Sc4S in R-3m, (10-11) surface, 11.7 Å film by HSE12s => calculated bandgap 0.0 eV
AlIn2NP2 in Imm2, (010) slab, film thickness 3.9 Å by HSE06 => calculated bandgap 1.4 eV
HfZrNb4Al8 in P4/mmm by BEEF-vdW => calculated bandgap 0.0 eV
AlAgZr2 in I4/mmm, (100) slab, film thickness 6.4 Å by PBEsol => calculated bandgap 0.0 eV
HgZn3S3Te in P3m1, (11-20) surface, 4.0 Å film by r2SCAN => calculated bandgap 2.7 eV
RhZn in Pm-3m, (110) surface, 18.9 Å film by HSE06 => calculated bandgap 0.0 eV
HfTi3Pd2 in P4mm, (110) surface, 4.4 Å film by PBEsol => calculated bandgap 0.0 eV
MgCN2 in R-3m, (10-10) slab, film thickness 7.5 Å by r2SCAN => calculated bandgap 0.3 eV
GaSb in R-3m, (11-20) slab, film thickness 8.7 Å by HSE06 => calculated bandgap 0.8 eV [measured: bulk GaSb (zincblende, F-43m): band gap 0.81 eV (4 K)]
HgS in Pmn21, (100) slab, film thickness 15.3 Å by HSE06 => calculated bandgap 1.6 eV [measured: bulk HgS (cinnabar (alpha), P3121): band gap 2.1 eV (direct)]
Ag5Se4 in I4/m, (101) slab, film thickness 11.8 Å by vdW-DF-C09 => calculated bandgap 0.0 eV
Bi3GaAl2Cd3Te3 in Cm by LDA => calculated bandgap 0.0 eV
Nb2TiN3 in P-6m2 by HSE06 => calculated bandgap 0.0 eV
ordered Ta0.6Nb0.4W in P2/m, (110) slab, film thickness 4.7 Å by HSE06 => calculated bandgap 0.0 eV
Zn2CdSSe2 in Cm by r2SCANh => calculated bandgap 2.2 eV
AlTlPo2 in I4/mcm, (101) slab, film thickness 10.7 Å by HSE06 => calculated bandgap 1.5 eV
Mo2NiCrB2 in Pnc2 by BEEF-vdW => calculated bandgap 0.0 eV
CoYGe2 in Cmcm by HSE06 => calculated bandgap 0.0 eV
In2PdLa6 in P-62m by r2SCAN => calculated bandgap 0.0 eV
Ni3Pt5Fe2 in P4/mmm by HISS => calculated bandgap 0.0 eV
ordered Mg0.5Cd0.25Zn0.25S in Cm, (010) slab, film thickness 9.9 Å by HSE06 => calculated bandgap 3.7 eV
Pd4Ti2ZrSb4 in I-42m by M06-SX => calculated bandgap 1.1 eV
AlHf3N in Cmcm by HSE06 => calculated bandgap 0.0 eV
Hf6HgPb2 in P-62m by HISS => calculated bandgap 0.0 eV